In experiments on Li2SnO3 (β, C2/c), the density is 4.98 g/cm³ (single crystal, X-ray density, X-ray diffraction). At the HSE06 level, lithium stannate in C2/m, monoclinic shows a calculated least direct gap of 5.35 eV, a density of 5.04 g/cm³ and an energy above competing phases of -39 meV/atom.

Measurements on Cs2ZrCl6 (Fm-3m) find a density of 3.33 g/cm³ (cubic). Measurements on Cs2ZrCl6 (Fm-3m) find an optical gap of 4.77 eV (nanostructure, UV-visible absorption onset). According to HSE06+D3, cesium zirconium chloride in Fm-3m, cubic has a calculated least direct gap of 5.02 eV, a density of 3.47 g/cm³ and an energy above competing phases of -163 meV/atom.

According to HSE06, ThP2Se6 in P42/m has a calculated least direct gap of 2.64 eV.

According to HSE06, LaCuTe2 in P3m1 has a calculated least direct gap of 1.85 eV.

According to r2SCAN+U+rVV10, AgMnBr3 in R-3, rhombohedral has a calculated least direct gap of 2.72 eV.

At the r2SCAN+rVV10 level, Ba3Sc2H2O5 in I4/mmm, tetragonal shows a calculated least direct gap of 2.37 eV.

Experiment gives CdIn2Se4 (P-42m) a smallest direct gap of 1.72 eV (photocurrent spectral response in a photoelectrochemical cell). According to HSE06, spinel cadmium indium selenide has a calculated least direct gap of 1.20 eV.

At the HSE06 level, GeWO4 in Pmmn, orthorhombic shows a calculated least direct gap of 4.53 eV.

At the HSE06 level, RbVB2O6 in Pmn2_1, orthorhombic shows a calculated least direct gap of 3.97 eV.

According to HSE06, BaLaCuS3 in Cmcm has a calculated least direct gap of 2.49 eV.

At the PBE0 level, NaNbSi2O7·3H2O in P1, triclinic shows a calculated least direct gap of 6.26 eV and a density of 2.87 g/cm³.

At the HSE06 level, TlCuBe2Te4 in I-42m, tetragonal shows a calculated least direct gap of 1.15 eV.